Calculated properties

According to GGA-PBEsol, PtSn$_{4}$ [Ccce, No. 68] (+0.5% uniaxial strain parallel to [100]) has a calculated E$_{g}$ of 0.00 eV. Experimentally, unstrained PtSn4 (orthorhombic PtSn4 type, Ccce) has a band gap of 0 eV (metallic, no gap).

At the TM level, Au$_{3}$Cu$_{3}$Pt$_{2}$ [Pm, No. 6] (Pm ordered phase, 43% dissimilar pairs) (remark: doubtful: it includes the strain energy of another functional's geometry) shows an enthalpy of formation of 0.00 eV/atom.

According to GGA-PBEsol, In2MnSn2S6 [C2/m] has a total magnetic moment per atom of 0.43 μB/atom.

At the GGA-PBEsol level, Rh2ZnPtBi8 [I4/mmm] (remark: without LO-TO splitting) shows a highest-frequency Γ mode without LO–TO splitting of 133 cm⁻¹.

According to MACE-MPA-0 (machine-learned potential), Ga$_{6}$O [R$\bar{3}$m, No. 166] has an incompressibility of 41 GPa.

At the r²SCAN level, L12 Rh$_{3}$V (+1.6% isotropic strain within the (001) plane) shows a mean Fermi speed of 4.954 10⁵ m/s, an elastic strain energy of 9.290 meV/atom and a mean in-plane normal stress in the tension-positive convention of 6.844 GPa.

According to HSE, S$_{2}$TeY$_{2}$ [Immm, No. 71] has a calculated E$_{g}$ of 2.64 eV.

At the PBE0 level, LiO$_{2}$Y [P6$_{3}$/mmc, No. 194] shows a calculated lowest direct bandgap of 5.625 eV.

According to GGA-PBEsol, Ac$_{2}$H$_{2}$SeTe [P$\bar{3}$m1, No. 164] has a minimum optical phonon frequency ω$_{min}$ at the Γ point (imaginary modes negative) of 71.81 cm⁻¹, a ⟨ε$_{∞}$⟩ of 8.022, an isotropically averaged refractive index n(λ → ∞) of 2.832 and a n$_{e}$ − n$_{o}$ of -0.003.

At the r²SCAN0 level, 2H β-CCuNS (-2.4% uniaxial strain parallel to [1$\bar{1}$00]) shows a calculated E$_{g}$ of 3.85 eV. In the lab, unstrained CCuNS (P63mc) shows a band gap of 3.6 eV.

At the r²SCAN level, CaF$_{6}$Mo [R$\bar{3}$m, No. 166] shows a mass per unit volume of 4.082 g cm⁻³, a mean nearest-neighbour distance of 2.026 Å, a cell parameter a of 7.035 Å, a cell length c of 7.119 Å and a mean distance between the calcium site and the 12 closest atoms of 2.668 Å.

According to r²SCAN, double perovskite cesium sodium scandium chloride has a calculated E$_{g}$ of 4.39 eV.

At the GGA-PBEsol level, ordered Cd$_{0.375}$Mg$_{0.625}$Se$_{0.5}$Te$_{0.5}$ [R3m, No. 160] shows an enthalpy of formation of -0.79 eV/atom.

According to r²SCAN, NZn$_{6}$ [P$\bar{3}$1m, No. 162] (in the Cr$_{6}$N lattice) has an electronic density of states near the Fermi level (within about 0.2 eV) of 0.413 states/eV per atom.

According to r²SCAN, GaMo$_{6}$Sn [P4/mmm, No. 123] has a mass per unit volume of 9.944 g cm⁻³, a mean nearest-neighbour distance of 2.732 Å, a cell parameter a of 4.350 Å, a cell length c of 6.744 Å and a mean distance between the gallium site and the 8 closest atoms of 2.712 Å.

At the TASK level, MgPb$_{3}$Se$_{2}$Te$_{2}$ [Cmm2, No. 35] (remark: doubtful) shows a harmonic average of the effective mass of holes over crystal directions of 0.203 m_0.

At the r²SCAN level, Ba$_{2}$CuInO$_{3}$S [P4/nmm, No. 129] (shear strain of +4.5% between the [110] and [001] directions) shows a 50th-percentile optical transition energy of 6.769 eV and a σ$_{shear}$ of 2.041 GPa.

At the PET-OMat-S (machine-learned potential) level, Hf3NbC2N2 [R-3m] shows a cell volume per atom of 11.8 Å^3/atom.

At the GGA-PBEsol level, IrO$_{6}$Ru$_{2}$ [P$\bar{3}$m1, No. 164] (+0.8% isotropic strain within the (0001) plane) shows an electronic density of states near the Fermi level (within about 0.2 eV) of 0.352 states/eV per atom, an elastic strain energy of 1.478 meV/atom and a mean in-plane normal stress in the tension-positive convention of 3.451 GPa.

At the PET-MAD-S 1.6 (machine-learned potential) level, ordered KIn$_{0.5}$Ga$_{0.5}$Sb [Cm, No. 8] shows an enthalpy of formation of -0.48 eV/atom.

According to r²SCAN, Co$_{3}$MoSi$_{4}$ [R3, No. 146] (-3% isotropic strain within the (10$\bar{1}$0) plane) (remark: doubtful) has an elastic strain energy of 27.47 meV/atom.

At the GGA-PBEsol level, AsIrTe [Pca2$_{1}$, No. 29] shows a conduction-band effective mass of 0.67 m_0.

According to r²SCAN, C$_{14}$H$_{20}$MnN$_{2}$S$_{10}$ [P$\bar{1}$, No. 2] has a harmonic average of the effective mass of holes over crystal directions of 1.625 m_0 and a largest single-site spin moment (m$_{max}$) of 4.435 Bohr magnetons.

According to r²SCAN+rVV10, CuF$_{6}$Rh [C2/m, No. 12] (C2/m ordered phase, 33% dissimilar pairs) has a largest single-site spin moment (m$_{max}$) of 1.038 Bohr magnetons and a total energy with respect to the C2/m configuration with 100% unlike-atom pairs of 19.02 meV/atom.